First-principles data

Sr2CoNbO6 in Fm-3m by HSE12 -> calculated band gap 4.3 eV
intermetallic Ta$_5$Co$_4$Mo in P4/mmm by r²SCAN+rVV10 -> density of states within about 0.2 eV of the Fermi level 1.030 states/eV per atom
magnesium lanthanum zirconium oxide MgLa$_2$ZrO$_6$ in R$\bar{3}$, (0001)-plane biaxial strain: +1.5% by r²SCAN+rVV10 (remark: doubtful) -> mean electron mass 2.04 electron masses
RbKMnF6 in F-43m, spins up-up-down-down by HSE06 hybrid DFT -> calculated band gap 5.7 eV
lead germanide PbGe$_3$ in P$\bar{4}$m2, (110)-plane biaxial strain: +1% by WC -> calculated band gap 0.0 eV
zirconium nickel germanide ZrNiGe in P4/nmm, at 15 gigapascals by optPBE-vdW -> volume 15 Å³ per atom
ReMoS$_2$Se$_2$ in R3m by rev-vdW-DF2 -> density of states within about 0.2 eV of the Fermi level 0.561 states/eV per atom
intermetallic Au$_3$Zn in Immm by MACE-MPA-0 (machine-learned potential) -> volume 17 Å³ per atom [expt.: Au3Zn (Cmce): volume = 16.26 Å³/atom (diffraction)]